Simulation summary

monoclinic RhPt<sub>3</sub>Si<sub>4</sub> (space group Pm, monoclinic) was studied in DFT (r2SCAN), where its computed energy band gap equals 0.00 eV.

Within r²SCAN+U, delafossite CuFeO2 (space group R-3m) is found to have a slope of E<sub>g</sub> versus pressure of -8.0 meV/GPa, a computed derivative of the band gap with respect to ln V of 1.19 eV, a computed volume deformation potential of the minimum direct band gap of 0.70 eV, a relative change in magnetic moment per unit volumetric strain, (dM/M)/(dV/V) of 0.06 and a bulk modulus of 149 GPa. In the lab, it shows a bulk modulus of 148 GPa (powder, high-pressure X-ray diffraction).

monoclinic K<sub>3</sub>CePr<sub>2</sub>Se<sub>6</sub> (space group C2/m, monoclinic) was studied in r²SCAN+rVV10, where its avg. Bader charge (K) equals 0.80 e, its avg. Bader charge (Ce) equals 1.81 e, its avg. Bader charge (Pr) equals 1.90 e and its avg. Bader charge (Se) equals -1.34 e.

Within DFT (r2SCAN), tetragonal MgPd<sub>12</sub>Ag<sub>3</sub> (space group P4/mmm, tetragonal) is found to have a g(E<sub>F</sub>) of 1.06 per eV per atom.

CsGdTe4 (space group P4/nbm) was studied in r²SCAN+rVV10, where its electron density-of-states effective mass equals 2.1 m_e, its N<sub>c</sub> at 300 K equals 7.4e+19 per cm³, its gap to the next-higher conduction band in the same spin channel equals 0.00 eV, its hole effective mass equals 0.47 m_e, its density-of-states mass m<sub>d</sub>* for holes equals 1.1 m_e and its N<sub>v</sub> at 300 K equals 2.9e+19 per cm³.

Within DFT (r2SCAN), tetragonal Mg<sub>2</sub>Ru<sub>2</sub>Ga (space group P4/mbm, tetragonal) is found to have a shortest Ru–Ru bond length of 2.42 angstrom, a shortest Ru–Ga bond length of 2.46 angstrom and a shortest Mg–Ru bond length of 2.75 angstrom.

Within DFT (r2SCAN), trigonal Ce<sub>2</sub>PaO<sub>6</sub> (space group P-3m1, trigonal) is found to have an optical absorption per unit volume of a small spherical particle in water between 400 and 700 nm of 0.43 μm²/μm³ and an optical absorption per unit volume of a small spherical particle in water between 700 and 1350 nm of 0.62 μm²/μm³.

tetragonal Fe<sub>2</sub>Pt<sub>9</sub>In (space group P4/mmm, tetragonal) was studied in DFT (r2SCAN), where its formation energy from the elements equals -0.34 eV/atom.